When an atomically thin sheet of ordered GeS0.5Se0.5 (-1% biaxial strain in its plane) is calculated with DFT-r2SCAN (remark: doubtful: it relaxed to a cell whose proportions differ from the given one's by over 8%), the energy difference ΔE with respect to the unstrained lattice is 1.381 meV/atom and the mean in-plane 2D stress (positive = tensile) is -0.528 N/m.
We ran DFT (LDA) on fluorite-type NiSi2 (-1.2% biaxial strain in the (001) plane) (remark: without LO-TO splitting) and found that its highest-frequency Γ mode without LO–TO splitting is 348 1/cm.
We ran revTPSS on PtNi4Zn5 [C2/m] (+3% uniaxial strain along [100]) (remark: doubtful: it includes the strain energy of another functional's geometry) and found that its energy difference ΔE with respect to the unstrained lattice is 5.075 meV/atom.
When ordered Ge1.5Si1.5N4 [C2, no. 5] (-1.2% biaxial strain in the (010) plane) is calculated with PBE0@PBE, the calculated direct gap Eg,dir is 5.191 eV.
We ran DFT-PBEsol on MgCd2MnS4 [Pm, no. 6] and found that its bulk modulus is 61 GPa.
We ran PET-MAD-S 1.6 (machine-learned potential) on HfNb3Si8 [C222] and found that its G_VRH is 118.7 GPa and its Young's modulus E in the Hill approximation is 282.8 GPa.
We ran DFT-PBE on Ge2Sn3Si3 [R3m] (at 2 GPa) and found that its cell volume per atom is 26.2 Å³/atom.
We ran optB88-vdW on a sheet of ZrSnS2Se2 (+2% uniaxial strain along a shortest lattice vector, other dimensions held) and found that its electron affinity χ is 6.03 eV.
When ordered W0.75Mo0.25Se2 [P-6m2, no. 187] is calculated with rVV10, the orientationally averaged effective hole mass (harmonic average) is 0.961 m_e, the G_VRH is 33.08 GPa, the Young's modulus E in the Hill approximation is 81.59 GPa, the c11 is 172.2 GPa and the c12 is 38.79 GPa.
When NaYAsBr [P4/mmm, no. 123] is calculated with DFT-PBEsol, the cell volume per atom is 24.4 Å³/atom.
We ran PBE0 on LiZnNbO4 [P4322] (on the lattice of LiMnNbO4) and found that its calculated direct gap Eg,dir is 6.466 eV.
When CsCaBr3 [Pm-3m, no. 221] (on the lattice of CsPbBr3) is calculated with PBEsol+D3(BJ), the calculated direct gap Eg,dir is 4.147 eV.
We ran DFT-r2SCAN on TiNbRu4IrAl3 [Amm2, no. 38] (-0.75% biaxial strain in the (100) plane) and found that its largest Ti–ligand distance in the first coordination shell is 3.224 Å and its lattice strain Δd/d0 of the (100) planes is 0.624 %.
We ran DFT-PBE on Zr3SiO8 [C2/m, no. 12] and found that its cell volume per atom is 11.7 Å³/atom.
We ran MACE-MPA-0+D3(BJ) (machine-learned potential) on pyrochlore Bi2Ru2O7 (-1% biaxial strain in the (110) plane) and found that its cell volume per atom is 12.5 Å³/atom.
When corundum V2O3 [R-3c] is calculated with DFT (LDA) (remark: doubtful), the electronic density of states near the Fermi level (within about 0.2 eV) is 0.368 states/eV per atom and the spin polarization P close to the Fermi level is 9.45 %.
When ordered SnS1.25Se0.75 [Cm, no. 8] (-3% biaxial strain in the (001) plane) is calculated with PET-MAD-S 1.6 (machine-learned potential), the cell volume per atom is 23.7 Å³/atom.
We ran DFT-r2SCAN on LiGaGe-type LiZnSb (at 1.5 GPa) (remark: doubtful) and found that its largest Sb–ligand distance in the first coordination shell is 3.215 Å.
When MnCoNi6 [P4/mmm, no. 123] (-0.8% biaxial strain in the (001) plane) is calculated with DFT (LDA), the net spin moment is 1.05 Bohr magnetons per atom.
We ran WC+SOC on hcp Pd [P63/mmc] and found that its electronic density of states near the Fermi level (within about 0.2 eV) is 2.250 states/eV per atom.
We ran PET-MAD-S 1.6 (machine-learned potential) on hexagonal close-packed Ir (remark: without LO-TO splitting) and found that its highest-frequency Γ mode without LO–TO splitting is 202 1/cm.
As measured, unstrained YbSe (Fm-3m) has a volume of 26.09 Å³/atom (diffraction). When NaCl-type YbSe (+3% biaxial strain in the (001) plane) is calculated with DFT-PBEsol (remark: doubtful), the cell volume per atom is 25.6 Å³/atom.
When Fe6CoMnNi2 [P4mm, no. 99] is calculated with DFT-PBEsol (remark: doubtful), the ρ_calc is 8.799 g/cm^3, the mean NN distance is 2.441 Å, the lattice constant a is 2.441 Å, the lattice constant c is 17.93 Å and the mean Mn-site bond distance (CN = 12) is 2.449 Å.
When ordered SnGeSe1.5Te1.5 [Cm, no. 8] is calculated with DFT-PBE, the electronic density of states near the Fermi level (within about 0.2 eV) is 0.402 states/eV per atom.